Calculated properties

## orthorhombic tantalum niobium phosphide TaNb3P4 (Pmm2)
GGA-PBEsol results
average volume per atom: 15.5 A^3/atom

## tetragonal barium rhodium silver arsenide BaRhAgAs2 (I-4m2)
GGA-PBE results
average volume per atom: 22.9 A^3/atom

## rhombohedral indium gallium aluminum oxide InGaAl2O6 (R3)
SevenNet-l3i5+D3(BJ) (machine-learned potential) results
average volume per atom: 9.8 A^3/atom

## zinc-blende HgSe (F-43m)
LDA results
average volume per atom: 28.2 A^3/atom
expt.: volume = 28.15 Å³/atom (diffraction)

## rhombohedral CdGe2MgO6 (R3)
RPBE results
average volume per atom: 11.3 A^3/atom

## tetragonal BrClCsRb (P4mm)
GGA-PBEsol results
average volume per atom: 33.7 A^3/atom

## orthorhombic GePt2Si (Pmc21)
GGA-PBEsol results
average volume per atom: 15.6 A^3/atom

## tetragonal lanthanum platinum silicide LaPt2Si2 (P4/nmm)
GGA-PBEsol results
average volume per atom: 17.9 A^3/atom

## cubic lanthanum yttrium aluminum oxide LaY3Al4O12 (Im-3m)
MACE-MPA-0+D3(BJ) (machine-learned potential) results
average volume per atom: 10.2 A^3/atom

## orthorhombic N3NaSi2 (Cmc21)
r2SCAN+D3(BJ) results
average volume per atom: 10.4 A^3/atom
expt.: volume = 10.59 Å³/atom (293 K, diffraction)

## cubic Lu-Re-Ni-Al compound LuReNiAl (F-43m)
GGA-PBE results
average volume per atom: 16.0 A^3/atom

## Sc4MgZnS8 (F-43m)
PET-OMAD-S (machine-learned potential) results
average volume per atom: 20.6 A^3/atom

## rhombohedral S3Sn2Te (R-3m)
GGA-PBEsol results
average volume per atom: 25.5 A^3/atom

## Cd4Se3S (P-43m)
SCAN results
average volume per atom: 27.8 A^3/atom

## rhombohedral Ag3F8H4Li (R-3m)
vdW-DF2 results
average volume per atom: 13.5 A^3/atom

## InGa2Al3P6 (Cm)
GGA-PBE results
average volume per atom: 21.7 A^3/atom

## Ge3SiO8 (C2/m)
r2SCAN+D3(BJ) results
average volume per atom: 8.8 A^3/atom

## orthorhombic I2LaO2Y (Imma)
PBE+D3(BJ) results
average volume per atom: 24.6 A^3/atom

## orthorhombic CGe2Si (Pmn21)
r²SCAN results
average volume per atom: 15.1 A^3/atom

## rhombohedral CGe3Si12 (R3)
PET-MAD-S 1.6 (machine-learned potential) results
average volume per atom: 17.4 A^3/atom

## hexagonal rhenium nitride Re3N (P-6m2)
r²SCAN results
average volume per atom: 12.2 A^3/atom

## cubic aluminum indium arsenide Al3InAs4 (P-43m)
GFN1-xTB (tight binding) results
average volume per atom: 22.6 A^3/atom

## monoclinic CSi6Sn (Pm)
LDA results
average volume per atom: 18.3 A^3/atom

## antifluorite disodium selenide (Fm-3m)
MACE-MPA-0 (machine-learned potential) results
average volume per atom: 26.7 A^3/atom
expt.: volume = 26.31 Å³/atom (diffraction)

## tetragonal AsGaIn2P2 (P4mm)
GGA-PBE results
average volume per atom: 21.8 A^3/atom

## monoclinic CaNb4O16SrZr2 (C2)
GGA-PBE results
average volume per atom: 12.3 A^3/atom

## ZrRuN2 (R-3m)
GGA-PBE results
average volume per atom: 10.6 A^3/atom

## monoclinic W-Mo compound WMo6 (C2/m)
EAM (force field) results
average volume per atom: 15.7 A^3/atom

## cubic cesium silver chloride CsAg3Cl4 (Pm-3m)
MACE-MPA-0 (machine-learned potential) results
average volume per atom: 27.7 A^3/atom

## WMoN (I41md)
GGA-PBE results
average volume per atom: 12.2 A^3/atom

## zinc-blende mercury(II) telluride
GGA-PBEsol results
average volume per atom: 34.6 A^3/atom
expt.: volume = 33.85 Å³/atom (diffraction)

## orthorhombic hafnium platinum silicide HfPtSi2 (Pmc21)
GGA-PBE results
average volume per atom: 16.7 A^3/atom